Simulation summary

Q: What does r²SCAN give for chalcopyrite silver indium sulfide [I4̄2d, no. 122] (ε_[110] = -1%, uniaxial)?
A: The calculated VBM–CBM gap is 0.82 eV.
When unstrained AgInS2 (chalcopyrite, I-42d) is measured, the band gap is 1.9 eV (direct, at unspecified low temperature, electroreflectance).

Q: What does HISS give for IrSnTe4 [C2/m]?
A: The calculated VBM–CBM gap is 0.00 eV.

Task: estimate the OFR2 result for Cu4Hg2SiGeS4Se4 [P1] (at 8 GPa).
Answer: calculated VBM–CBM gap 0.34 eV

Q: What does OFR2 give for tetragonal ScTiPd₆ [P4/mmm, no. 123] ((001) in-plane biaxial strain of +2%)?
A: The calculated VBM–CBM gap is 0.00 eV.

Task: estimate the r²SCAN result for monoclinic RbKCo₄Te₄ [C2/m, no. 12] (spin polarisation off).
Answer: calculated VBM–CBM gap 0.00 eV

Q: What does HSE06+D3(BJ) give for WMo2SnSe8 [P3m1] (on the lattice of WMo2VSe8)?
A: The calculated VBM–CBM gap is 0.00 eV.

Task: estimate the HSE06 result for Sc2Co3Si [P63/mmc].
Answer: calculated VBM–CBM gap 0.00 eV

Task: estimate the LDA result for rhombohedral Sc₆ZnHgN₂ [R32, no. 155].
Answer: calculated VBM–CBM gap 0.00 eV

Q: What does HSE06 give for Ba4AlInSn2Sb2 [Pm] (on the lattice of Ba4AlInSn2As2)?
A: The calculated VBM–CBM gap is 0.00 eV.

Q: What does GLLB-SC give for rhombohedral PbHfS₃ [R3c, no. 161] (-2.4% equibiaxial strain in (0001), other strain components zero)?
A: The calculated VBM–CBM gap is 1.99 eV.

Q: What does GW (G₀W₀@PBE) give for rocksalt sodium chloride [Fm3̄m, no. 225] ((110) in-plane biaxial strain of +1.5%)?
A: The calculated VBM–CBM gap is 7.91 eV.
Experimentally, unstrained NaCl (Fm-3m) has a band gap of 9.0 eV (approximate, optical absorption).

Task: estimate the PBE0 result for monoclinic Sn₂Ge₂SeSTe₂ [Pm, no. 6] (pressurized to 1 GPa) (remark: doubtful: the k-points may have missed a band edge, or a crossing of bands).
Answer: calculated VBM–CBM gap 1.09 eV

Q: What does HSE06+D3(BJ) give for orthorhombic IrSeBr [Pmmn, no. 59] (pressurized to 1 GPa)?
A: The calculated VBM–CBM gap is 0.70 eV.

Q: What does HSE12s give for hexagonal Mo₄AuGeC₂ [P6̄m2, no. 187]?
A: The calculated VBM–CBM gap is 0.00 eV.

Q: What does OFR2 give for YNiIn [P-62m]?
A: The calculated VBM–CBM gap is 0.00 eV.

Q: What does HSE06 give for In3Al2As3Sb2 [Imm2]?
A: The calculated VBM–CBM gap is 0.82 eV.

Task: estimate the HSE06+D3(BJ) result for hexagonal Zr₃NbSe₈ [P6̄m2, no. 187].
Answer: calculated VBM–CBM gap 0.00 eV

Q: What does r2SCANh give for monoclinic Pb₃STeSe [C2/m, no. 12] ((100) in-plane biaxial strain of -1.2%)?
A: The calculated VBM–CBM gap is 0.96 eV.

Task: estimate the HSE06+D3(BJ) result for trigonal W₂ZrS₂Se₄ [P3m1, no. 156].
Answer: calculated VBM–CBM gap 0.00 eV

Q: What does MS2 give for orthorhombic HfTa₂VO₈ [C222, no. 21]?
A: The calculated VBM–CBM gap is 0.00 eV.

Task: estimate the DD-RSH-CAM result for cubic Li₃TaO₄ (lithium orthotantalate) [I4̄3m, no. 217].
Answer: calculated VBM–CBM gap 7.91 eV
Measurements on Li3TaO4 (alloy, Fm-3m) find a band gap of 4.65 eV.

Q: What does HSE06 give for Au2CdGeS4 [Pmn21] (on the lattice of Ag2CdGeS4)?
A: The calculated VBM–CBM gap is 2.04 eV.

Task: estimate the HSE06 result for rhombohedral ReB₃ (rhenium triboride) [R3̄m, no. 166].
Answer: calculated VBM–CBM gap 0.00 eV

Task: estimate the rev-vdW-DF2 result for monoclinic S (sulfur) [C2/c, no. 15] ((100) in-plane biaxial strain of +0.75%).
Answer: calculated VBM–CBM gap 1.79 eV
When unstrained S (Fddd) is measured, the band gap is 2.5 eV.